InSc₂N₃ (Immm), -0.8% (010) biaxial strain | r²SCAN | energy relative to the unstrained cell: 2.022 meV/atom | mean in-plane stress, positive in tension: -3.197 GPa
Zn₂AuY₂Tb (P3̄m1) | HSE12 | magnetic moment: 1.07 μB/atom
TiSrO₃ (R3̄c) | PBEsol (remark: doubtful: the cell is unstable against strain in DFT) | elastic constant C11: 255.5 GPa | elastic constant C12: 198.1 GPa | elastic constant C13: 105.4 GPa | elastic constant C33: 317.8 GPa | elastic constant C44: 67.81 GPa
wurtzite AlP, P = 0.5 GPa | PBEsol+D3 | volume: 20.4 Å³/atom
Ni₃PdGe₂ (P4mm) | PBEsol | formation energy: -0.39 eV/atom
GaSb₃STe₅ (R3m), P = 4 GPa | HSE06 | calculated band gap: 0.00 eV
ReB2-type RuB2 (P63/mmc), +2% uniaxial strain along [0001], other dimensions held | PBEsol | energy relative to the unstrained cell: 9.088 meV/atom | uniaxial stress, positive in tension: 16.20 GPa
ScSr₂SbO₆ (C2/m) | SevenNet-l3i5 (machine-learned potential) | volume: 13.5 Å³/atom
Na2SrBiF (P4/mmm) | PBEsol | shear modulus (Hill average): 25.45 GPa | Young's modulus (Hill average): 61.11 GPa | elastic constant C11: 67.74 GPa | elastic constant C12: 19.89 GPa | elastic constant C13: 15.04 GPa
Ga₅InSe₆ (Cm) | r2SCAN+D3(BJ) | electron effective mass: 0.21 m_e
VMoS₂Se₂ (P3m1) | HSE12s | largest spin moment on one atom: 1.199 μB
Cu2CdSnSeTe3 (Cm), +1.5% uniaxial strain along [010] | r²SCAN | longest distance from Se to its first shell of neighbours: 2.690 Å | mean transverse strain: -0.459 %
CdSnS₂ (R3̄m) | HSE06 (remark: without LO-TO splitting) | highest zone-center phonon: 247 cm-1
Ga₇P₂As₄Sb (R3m) | r²SCAN | calculated smallest direct gap: 0.204 eV
β-NaS (P6₃/mmc) | HSE06 | formation energy: -0.93 eV/atom [observed: formation enthalpy -398 kJ/mol for Na2S2 (powder, 298.15 K, experimental value quoted from the National Bureau of Standards tables)]
Ga7P3As2Sb2 (R3m), +2.4% shear strain between [11-20] and [0001] | r²SCAN | mean distance to the nearest neighbour: 2.431 Å | shortest distance from As to its first shell of neighbours: 2.454 Å | longest distance from As to its first shell of neighbours: 2.475 Å
VNi2Al (Fm-3m) | SCAN+rVV10 | formation energy: -0.47 eV/atom
Mg₃SnO₄ (P4̄m2) | HSEsol+SOC | volume: 13.2 Å³/atom
chalcopyrite MgGeAs₂, P = 3 GPa | HSE06 | volume: 23.6 Å³/atom
Cu₂Lu₂Sr₂Se₃S₃ (Cm), +3% uniaxial strain parallel to [010] | HSE03+SOC | calculated band gap: 1.92 eV
Mo2AlRh (P4/mmm) | BEEF-vdW | calculated band gap: 0.00 eV
Li3ScAs2 (P-3m1) | PET-OMat-S (machine-learned potential) | lowest optical phonon at the zone centre (negative if imaginary): 124.1 cm⁻¹
CuBaGe (P6̄m2) | PBEsol | formation energy: -0.37 eV/atom
Cu₂MgB₂ (I4/mmm) | PBEsol (remark: doubtful: two programs disagree under PBEsol) | resistivity times mean free path, ρλ (in the basal plane): 10.85 10⁻¹⁶ Ω m²